tetragonal HfNbRu₂ (P4/mmm, No. 123) by r2SCAN meta-GGA => calculated band gap with spin-orbit coupling 0.00 eV
tetragonal TiCu₅Sn₂ (P4/mmm, No. 123) by r2SCAN meta-GGA => calculated band gap with spin-orbit coupling 0.00 eV
tetragonal PtInTeO₆ (P4₂nm, No. 102) by HSE06 hybrid DFT => calculated band gap with spin-orbit coupling 0.00 eV
Pt4AuZn (P4/mmm) by r2SCAN meta-GGA => calculated band gap with spin-orbit coupling 0.00 eV
cubic Ba₂LuReO₆ (Fm3̄m, No. 225) by r2SCAN meta-GGA => calculated band gap with spin-orbit coupling 0.00 eV
monoclinic ordered SnTe₀.₂₅Se₀.₅S₀.₂₅ (P2/m, No. 10) by HSE06 hybrid DFT => calculated band gap with spin-orbit coupling 0.00 eV
orthorhombic Ag₃SnTe₄ (Pmn2₁, No. 31) by r²SCAN+rVV10 => calculated band gap with spin-orbit coupling 0.00 eV
triclinic Cu₂NiSnS₄ (P1, No. 1) by r2SCAN meta-GGA => calculated band gap with spin-orbit coupling 0.00 eV [expt.: Cu2NiSnS4 (phase not stated): optical gap 1.35 eV (direct, Cu-rich and Ni-poor film, Tauc plot)]
orthorhombic Hf₂Pd₂Au (Cmcm, No. 63) by r2SCAN meta-GGA => calculated band gap with spin-orbit coupling 0.00 eV
trigonal YInSn (P3m1, No. 156) by HSE06 hybrid DFT => calculated band gap with spin-orbit coupling 0.00 eV
tetragonal HfTa₂Si₂ (P4/mbm, No. 127) by r2SCAN meta-GGA => calculated band gap with spin-orbit coupling 0.00 eV
rhombohedral PdTe (R3̄m, No. 166) by HSE06 hybrid DFT => calculated band gap with spin-orbit coupling 0.00 eV [expt.: PdTe (P63/mmc): band gap 0 eV (a metal, no gap)]
tetragonal Ta₃Nb₂Au (P4/mmm, No. 123) by r2SCAN meta-GGA => calculated band gap with spin-orbit coupling 0.00 eV
rhombohedral CePa₃Se₈ (R3̄m, No. 166) by r²SCAN+rVV10 => calculated band gap with spin-orbit coupling 0.00 eV
orthorhombic La₂Pt₂Ge (Immm, No. 71) by r2SCAN meta-GGA => calculated band gap with spin-orbit coupling 0.00 eV
tetragonal YRuPtGe₂ (I4̄m2, No. 119) by r2SCAN meta-GGA => calculated band gap with spin-orbit coupling 0.00 eV
monoclinic Ca₂Pt₂Ag (C2/c, No. 15) by r2SCAN meta-GGA => calculated band gap with spin-orbit coupling 0.00 eV
orthorhombic La₂SnN (Cccm, No. 66) by r²SCAN+rVV10 => calculated band gap with spin-orbit coupling 0.00 eV
Fe3RhSb8 (P2/m) by r2SCAN meta-GGA => calculated band gap with spin-orbit coupling 0.00 eV
WMo2NiB3 (Cmcm) by r2SCAN meta-GGA => calculated band gap with spin-orbit coupling 0.00 eV
rhombohedral BaMg₄AuZn₂ (R3̄m, No. 166) by r2SCAN meta-GGA => calculated band gap with spin-orbit coupling 0.00 eV
rhombohedral Mg₆IrZn₁₂ (R3̄, No. 148) by r2SCAN meta-GGA => calculated band gap with spin-orbit coupling 0.00 eV
SrPtCuGe2 (I-4m2) by r2SCAN meta-GGA => calculated band gap with spin-orbit coupling 0.00 eV
monoclinic PtAg₂Au₄ (C2/m, No. 12) by r2SCAN meta-GGA => calculated band gap with spin-orbit coupling 0.00 eV
hexagonal SrPt₃In₃ (P6₃/m, No. 176) by r2SCAN meta-GGA => calculated band gap with spin-orbit coupling 0.00 eV
Sr5Ca2Bi5 (C2/m) by r²SCAN+rVV10 => calculated band gap with spin-orbit coupling 0.00 eV
tetragonal TmAu₂ (I4/mmm, No. 139) by r2SCAN meta-GGA (remark: 4f levels left out) => calculated band gap with spin-orbit coupling 0.00 eV
monoclinic La₂AuSn (P2₁/m, No. 11) by r2SCAN meta-GGA => calculated band gap with spin-orbit coupling 0.00 eV
orthorhombic Bi₂ZrF₁₁ (Ibam, No. 72) by HSE06 hybrid DFT => calculated band gap with spin-orbit coupling 0.00 eV
tetragonal Sr₂Pt₄Zn₃Sn (P4̄m2, No. 115) by r2SCAN meta-GGA => calculated band gap with spin-orbit coupling 0.00 eV
monoclinic Sc₄Sb₂AsTe (P2/m, No. 10) by r2SCAN meta-GGA => calculated band gap with spin-orbit coupling 0.00 eV
CaSn3S4 (Cmmm) by HSE06 hybrid DFT => calculated band gap with spin-orbit coupling 0.00 eV